{"compound": "MoGeSi", "space_group": "I4mm", "system": "+0.8% biaxial strain in the (001) plane", "method": "PBEsol", "volume [Å³ per atom]": 14.2}
{"compound": "cubic silver oxide", "space_group": "Pn-3m", "method": "rSCAN", "volume [Å³ per atom]": 17.9, "measured": "volume 17.98 Å³/atom (diffraction)"}
{"compound": "KLiMn3O6", "space_group": "C2", "method": "PBEsol", "volume [Å³ per atom]": 11.6}
{"compound": "D019 yttrium trialuminide", "method": "RPBE", "volume [Å³ per atom]": 20.2}
{"compound": "orthorhombic ordered Si0.5Sn0.5", "space_group": "Pmma", "system": "under biaxial strain of -1.5% in the (001) plane", "method": "GFN1-xTB (tight binding)", "volume [Å³ per atom]": 26.6}
{"compound": "orthorhombic MoMn5Ir2", "space_group": "Amm2", "system": "under biaxial strain of -1.6% in the (010) plane", "method": "MACE-MPA-0 (machine-learned potential)", "volume [Å³ per atom]": 12.5}
{"compound": "tetragonal RbLiBa2Cl6", "space_group": "P4/mmm", "system": "under an applied pressure of 3 GPa", "method": "PET-MAD-S 1.6 (machine-learned potential)", "volume [Å³ per atom]": 37.5}
{"compound": "monoclinic Pb5Sn5S6Te4", "space_group": "Cm", "method": "PBE", "volume [Å³ per atom]": 30.3}